Benchmark for D019 Fe3Sn (P63/mmc)

Net moment
- calculated, r2SCAN+SOC: 1.995 μB/atom
- calculated, PBEsol: 1.643 μB/atom
- calculated, PBE: 1.729 μB/atom
- calculated, PBEsol+SOC: 1.748 μB/atom
- calculated, BLYP: 1.775 μB/atom
- calculated, MS-PBEl: 1.883 μB/atom
- calculated, r2SCAN+rVV10: 1.982 μB/atom
- calculated, AM05: 1.646 μB/atom
- calculated, WC: 1.734 μB/atom
- calculated, HSE06: 2.176 μB/atom
- calculated, OFR2: 1.742 μB/atom
- calculated, LDA: 1.636 μB/atom
- calculated, r2SCAN: 1.995 μB/atom
- calculated, HSE12: 2.236 μB/atom
- lab: 1.7 μB (saturation moment per atom, single crystal, 2 K, SQUID magnetometry)

Volume
- calculated, SevenNet-0 (machine-learned potential): 13.88 Å³/atom
- calculated, PBEsol: 13.19 Å³/atom
- calculated, HSE12: 15.01 Å³/atom
- calculated, CHGNet 0.3.0 (machine-learned potential): 14.17 Å³/atom
- calculated, PBE: 13.93 Å³/atom
- calculated, MACE-MPA-0 (machine-learned potential): 14.17 Å³/atom
- calculated, LDA: 12.71 Å³/atom
- calculated, PET-OMat-S (machine-learned potential): 13.89 Å³/atom
- calculated, AM05: 13.15 Å³/atom
- calculated, OFR2: 13.42 Å³/atom
- calculated, r2SCAN+rVV10: 13.97 Å³/atom
- calculated, SCAN+rVV10: 13.87 Å³/atom
- calculated, HSE06: 14.8 Å³/atom
- calculated, r2SCAN: 14.17 Å³/atom
- lab: 13.98 Å³/atom (diffraction)

Lattice constant a
- calculated, PBE: 5.467 Å
- calculated, r2SCAN: 5.484 Å
- lab: 5.464 Å (powder, X-ray diffraction)

Lattice constant c
- calculated, r2SCAN: 4.349 Å
- calculated, PBE: 4.311 Å
- lab: 4.353 Å (powder, X-ray diffraction)
- lab: 4.354 Å (powder X-ray diffraction)